Q: What does DFT-r2SCAN give for CoNi$_4$Si$_{10}$ (space group I4/m) (at 5 GPa)?
A: The a is 8.383 Å, the unit-cell edge length c is 5.304 Å, the mass per unit volume is 5.120 g cm⁻³, the mean nearest-neighbour distance is 2.285 Å, the d$_{min}$(Si–first shell) is 2.283 Å and the d$_{max}$ from Si to its first coordination shell is 2.304 Å.

Q: What does DFT (LDA) give for orthorhombic FeS$_2$ (-1% biaxial strain in the (001) plane)?
A: The a is 4.304 Å, the unit-cell parameter b is 5.256 Å, the unit-cell edge length c is 3.345 Å, the mass per unit volume is 5.264 g cm⁻³, the mean nearest-neighbour distance is 2.162 Å and the d$_{min}$(Fe–first shell) is 2.162 Å.
Experimentally, FeS2 (Pnnm) has a = 4.445, b = 5.425, c = 3.386 Å (diffraction, on the paper's own axes). Experimentally, unstrained FeS2 (orthorhombic, Pnnm) has a density of 4.87 g/cm³.

Task: estimate the DFT-PBE result for Hf$_3$Si$_3$N$_8$ (space group R3) (+0.75% uniaxial strain along [0001]).
Answer: a 9.229 Å, unit-cell edge length c 6.764 Å, mass per unit volume 7.306 g cm⁻³, mean nearest-neighbour distance 1.810 Å, d$_{min}$(Hf–first shell) 1.970 Å and d$_{max}$ from Hf to its first coordination shell 2.228 Å

Q: What does DFT-PBEsol give for AgIn$_2$Sn$_2$ (space group I4/mmm)?
A: The a is 3.244 Å, the unit-cell edge length c is 22.79 Å, the mass per unit volume is 7.963 g cm⁻³, the mean nearest-neighbour distance is 3.116 Å, the d$_{min}$(In–first shell) is 3.244 Å and the d$_{max}$ from In to its first coordination shell is 3.387 Å.